Calculated properties

formula, symmetry, case, functional, remark, result, experiment
Th3Ge2 (thorium germanide), P4/mbm, -, r2SCAN, -, volume 27 A^3/atom, volume 26.51 Å³/atom (diffraction)
antiperovskite Ti3InC, Pm-3m, "substitutional Ta impurity at the Ti site (TaTi), x_Ta = 16.7%", revTPSS, -, density of states within about 0.4 eV of the Fermi energy 0.739 states/eV per atom, -
CsCl-type RuSi, Pm-3m, "neutral Ru vacancy, 32-atom cell", PBEsol, doubtful, density of states within about 0.4 eV of the Fermi energy 0.217 states/eV per atom, -
Ti4O5, I4/m, -, PBE, -, lattice parameter a 6.632 angstrom; c lattice constant 4.171 angstrom; theoretical density 4.914 g/cm^3; average distance from each atom to its closest neighbor 2.045 angstrom; minimum nearest-neighbour distance 2.012 angstrom, "a = 6.594 Å (ordered tetragonal superstructure, long annealed at 700 and 400 C)"
BaSrTiSnO6, I-4, -, rigid-ion Morse (force field), doubtful, volume 13 A^3/atom, -
B31 NiSi, -, "(110)-oriented surface, film 5.6 angstroms in thickness", vdW-DF2, doubtful: it includes the strain energy of another functional's geometry, E_surf 1.7 J/m^2, -
ordered Ba0.5Sr0.5ZrO3, Fm-3m, -, PBE, -, polycrystalline shear modulus in the Voigt-Reuss-Hill approximation 91.49 GPa; Young's modulus (Voigt–Reuss–Hill average) 228.4 GPa; highest Γ-point phonon frequency of the simulation cell 792.6 cm-1; νH 0.248; aggregate compressional wave velocity VP 6.977 km s⁻¹; S-wave velocity of the polycrystalline material 4.036 km s⁻¹, -
GeSb2Se2Te2, R3m, -, rev-vdW-DF2, -, lattice parameter a 4.160 angstrom; c lattice constant 39.97 angstrom, -